Calculated properties

| formula | symmetry | system | functional | remark | result | experiment |
|---|---|---|---|---|---|---|
| NaRh3Mn2O8 | R3m, no. 160 | - | PBE+U | - | largest local magnetic moment (spin contribution) 4.560 Bohr magnetons | - |
| ordered Sc0.5In0.5N | C2/m, no. 12 | - | LDA | - | harmonic average of the effective mass of holes over crystal directions 0.520 m0 | - |
| alpha-LiAlO2 | R-3m, no. 166 | under uniaxial strain of +1.6% in the [1-100] direction | SCAN | - | calculated band-gap energy 6.79 eV | - |
| LaIrSi3 | I4mm, no. 107 | - | PBEsol | - | atomic volume 17.8 Å^3/atom | volume 18.04 Å³/atom (diffraction) |
| α-GaAsO4 | P3121 | +1% biaxial strain in the (0001) plane | PBE | doubtful | harmonic average of the effective mass of holes over crystal directions 5.491 m0 | - |
| Y2Pt2PSb | R3m, no. 160 | - | MACE-MPA-0 (machine-learned potential) | - | atomic volume 22.4 Å^3/atom | - |
| NaBiF6 | R-3 | - | PBEsol | - | mass per unit volume 4.360 g/cm^3; average nearest-neighbor distance 2.054 angstrom; a-axis length 5.452 angstrom; lattice constant c 15.36 angstrom; ⟨dNN⟩ (Bi site, 6-fold coordination) 2.018 angstrom | a = 5.468, c = 15.16 Å (diffraction) |
| GaVC2 | Cm, no. 8 | - | PBEsol | - | effective mass of electrons 1.53 m0 | - |
| RbLaTiO4 | I4mm, no. 107 | - | PBEsol | - | lowest zone-center optical phonon frequency (negative if imaginary) -61.58 cm⁻¹; average high-frequency dielectric constant 4.196 | - |
| cubic GaN | - | - | r2SCAN+D3(BJ) | - | calculated band-gap energy 2.10 eV | band gap 3.3 eV (cubic) |
| SiC | Pmm2, no. 25 | (100) biaxial strain, ε = +3% | PBEsol | - | first-shell Si bond distance (max.) 2.549 angstrom; perpendicular strain ε⊥ along the (100) normal -1.290 % | - |
| Ca4ZnO5 | I4/mmm, no. 139 | - | PBE | - | calculated band-gap energy 2.44 eV | - |